formula; symmetry; case; theory; calculated energy band gap [eV]; experiment
hexagonal Au5Cd; P-62m, hexagonal; -; OFR2; 0.0; -
tetragonal Mo8Cr; I4/mmm, tetragonal; +2% biaxial strain in the (001) plane; HSE12s; 0.0; -
trigonal NaLiSc2S4; P3m1, trigonal; -; HSE06; 2.5; -
rhombohedral SbAlF6; R-3, rhombohedral; -; evGW0@r²SCAN; 8.0; -
LaAlSe3; R-3c; -; DD-PBE0; 1.1; -
monoclinic BaCaCo2O8; C2, monoclinic; on the lattice of BaCaIr2O8; HSE06; 1.2; -
orthorhombic BaCd3O4; Cmmm, orthorhombic; on the lattice of BaSr3O4; r²SCAN; 0.0; -
orthorhombic AlNbO4 (aluminum orthoniobate); Cmcm, orthorhombic; on the lattice of AlVO4; TASK; 4.5; -
CdZrO3; R-3c; -; HSE06; 4.1; -
cubic NbCoPtAl; F-43m, cubic; -; WC; 0.0; -
ScNi2; Fd-3m; at 5 GPa; r²SCAN; 0.0; -
rhombohedral ordered ScAs0.5Sb0.5; R-3m, rhombohedral; +0.75% biaxial strain in the (10-10) plane; r²SCAN; 0.0; -
rhombohedral SbN9; R-3, rhombohedral; at 0.5 GPa; rev-vdW-DF2; 2.5; -
monoclinic Ti2Al2C3; C2/m, monoclinic; +2.25% shear strain between [001] and [010]; PBEsol; 0.0; -
triclinic Ag2AuI3Br2; P-1, triclinic; on the lattice of K2AuI3Br2; LC-ωPBE; 4.7; -
BaSrCa4P2As2; I4mm; on the lattice of BaSrCa4P2Sb2; HSE06; 1.8; -
rhombohedral Cd4PbTe5; R-3m, rhombohedral; at 4.5 GPa; HSE06; 0.0; -
tetragonal PtS (platinous sulfide); P42/m, tetragonal; +1% biaxial strain in the (100) plane; CAM-B3LYP; 4.0; PtS (tetragonal, B17, P42/mmc): band gap 0.64 eV (polycrystal, thermal gap, p-type)
tetragonal CaCo2Pb2; I4/mmm, tetragonal; -; HSE06; 0.0; -
monoclinic CrSeBr (chromium selenide bromide); C2/m, monoclinic; spins up-up-down; GW (G0W0@r²SCAN); 2.3; -
monoclinic Y2FeCoGe4; C2, monoclinic; +0.75% biaxial strain in the (001) plane; HISS; 0.0; -
orthorhombic C2N2 (oxalonitrile); Pbca, orthorhombic; +2% biaxial strain in the (001) plane, other dimensions held; HSE06+D3; 6.3; -
trigonal ZrPt2S2Se4; P3m1, trigonal; -; LDA+SOC; 0.0; -
MgCd2Hg2Te5; Imm2; +3% biaxial strain in the (001) plane; GW (G0W0@r²SCAN); 0.8; -
tetragonal NbAs (niobium monoarsenide); I41md, tetragonal; -; HISS; 0.0; band gap 0 eV (a metal, no gap)
trigonal CuZnO2; P3m1, trigonal; -; PBEsol+D3(BJ); 0.0; -
LaLuAl2O6; P-3m1; at 15 GPa; DD-RSH-CAM; 6.9; -
β-niobium hemicarbide; P-31m, trigonal; +2.25% shear strain between [11-20] and [1-100]; MS2; 0.0; unstrained NbC0.5 (alloy, orthorhombic): band gap 0 eV (a metal, no gap)
tetragonal Ba2Zn7Ga; P-4m2, tetragonal; -; vdW-DF-C09; 0.0; -
tetragonal Hf4CuAg3Ge8; I-42m, tetragonal; -; r²SCAN; 0.0; -
triclinic TaMo4Se10; P1, triclinic; at 3 GPa; HSE06+D3(BJ); 0.0; -
monoclinic Ta3Si5Ge; C2, monoclinic; -; r²SCAN+SOC; 0.0; -